Computed values

At the DFT-HSE06 level, Tl2BaSn2Te4 (C2/m) (-3% uniaxial strain along [010]) shows a theoretical band-gap energy of 0.57 eV.

At the DFT-HSE06 level, W3S8O (Cmmm) (at 6 GPa) shows a softest optical mode frequency at q = 0 (negative if unstable) of -499.4 cm^-1.

According to AM05, AlB3N3As (Cm) (on the lattice of AlB3N3P) has a theoretical band-gap energy of 0.00 eV.

According to MACE-MPA-0 (machine-learned potential), AlB2-type CrB2 (P6/mmm) has a frequency of the highest optical mode at Γ in the computed cell of 923.1 cm^-1.

At the mBEEF level, BaZrN2 (I-42d) shows an electron band mass of 0.89 m_0.

According to DFT-PBEsol, TiAlC2 (P4/mmm) has a Debye temperature from elastic constants of 798.0 K.

At the DFT (LDA) level, hexagonal BN (-0.75% uniaxial strain along [1-100]) shows a softest optical mode frequency at q = 0 (negative if unstable) of 37.46 cm^-1.

At the DFT-PBEsol level, Zr3RuPd2Al3 (P-62m) shows an average volume per atom of 17.3 A^3/atom.

According to CHGNet 0.3.0+D3(BJ) (machine-learned potential), InGa3N4 (Pm) has an average volume per atom of 12.4 A^3/atom.

According to DFT-HSE06, TaAlAg4 (F-43m) has a formation enthalpy of 0.59 eV per atom.

At the DFT-HSE06 level, HfPd5 (Cmmm) (on the lattice of TiPd5) shows a density of states within about 0.2 eV of the Fermi energy of 0.197 states/eV per atom.

According to DFT-PBEsol, LaYIr4 (F-43m) (remark: without LO-TO splitting) has an ω_max(Γ) of 211 cm^-1.

At the DFT (LDA) level, half-Heusler TaRuSb shows a theoretical lowest direct bandgap of 1.762 eV.

At the MS0 level, Mg2Hg3Zn3S8 (P3m1) shows a theoretical lowest direct bandgap of 0.772 eV.

According to DFT (LDA), ZnN6 (P21/c) has a theoretical lowest direct bandgap of 3.783 eV.

According to B1WC, KBr2 (C2/m) has a theoretical band-gap energy of 3.43 eV.

According to MS-B86bl, Mo2Pd5Ir (Amm2) has an average volume per atom of 14.6 A^3/atom.

As measured, MgO (rocksalt, Fm-3m) has a highest zone-centre phonon of 401 cm⁻¹ (powder, IR absorption). According to DFT-PBEsol, NiAs-type MgO (P63/mmc) (remark: without LO-TO splitting) has an ω_max(Γ) of 611 cm^-1.

According to LDA+SOC, Hf2Sn (P63/mmc) (remark: doubtful) has a density of states within about 0.2 eV of the Fermi energy of 0.468 states/eV per atom.

According to PBEsol+SOC, TaNbCo4Al6 (I4/mmm) has a density of states within about 0.4 eV of the Fermi energy of 0.529 states/eV per atom.

At the DFT-r2SCAN level, AgAl4Si (P4/mmm) shows an average volume per atom of 18.2 A^3/atom.

At the DFT (LDA) level, NiAs-type MgSe shows an average volume per atom of 19.7 A^3/atom.

In experiments on unstrained ZrS3 (ZrSe3 type, P21/m), the smallest direct gap is 2.57 eV (single crystal, E perpendicular to b, optical absorption). At the HSE06+D3(BJ) level, ZrS3 (P21/m) (-3% uniaxial strain along [010]) shows a theoretical lowest direct bandgap of 1.673 eV, an energy difference ΔE with respect to the unstrained lattice of 9.077 meV/atom and a σ (uniaxial, tension positive) of -5.035 GPa.

According to DFT-r2SCAN, ZrMo3C2N2 (Pmmm) (on the lattice of ZrNb3C2N2) has a mean NN distance of 2.215 angstrom and an average nearest-neighbor distance at the 6-coordinate Mo site of 2.241 angstrom.

At the HSEsol level, Mg3Y6AlIn2 (Immm) shows an average volume per atom of 25.2 A^3/atom.

According to DFT-PBEsol, BaNbBiO6 (P312) has a second-order elastic constant C13 of 45.25 GPa, a second-order elastic constant C33 of 79.14 GPa, a second-order elastic constant C44 of 28.26 GPa, a νH of 0.332, an isotropic aggregate VP of 4.446 km s⁻¹ and a speed of sound (shear waves, polycrystal) of 2.228 km s⁻¹.

According to DFT-HSE06, K2NiF4-type Ba2SnO4 (+2% uniaxial strain along [110]) has a theoretical lowest direct bandgap of 4.628 eV.

At the WC level, ZrNbN2 (P-6) (remark: doubtful: it includes the strain energy of another functional's geometry) shows a formation enthalpy of -1.70 eV per atom.

According to DFT-HSE06, Sn2Ge4Si3C3 (P1) has a formation enthalpy of 0.64 eV per atom.

According to DFT-PBEsol, Zr2Ti2PbSb (I4mm) has a formation enthalpy of -0.46 eV per atom.

At the AM05 level, MgZrIrMn (F-43m) shows a magnetic moment of 0.85 μ_B/atom.

According to DFT-r2SCAN, CuAgAl2Se4 (I-4) has an incompressibility of 66 GPa.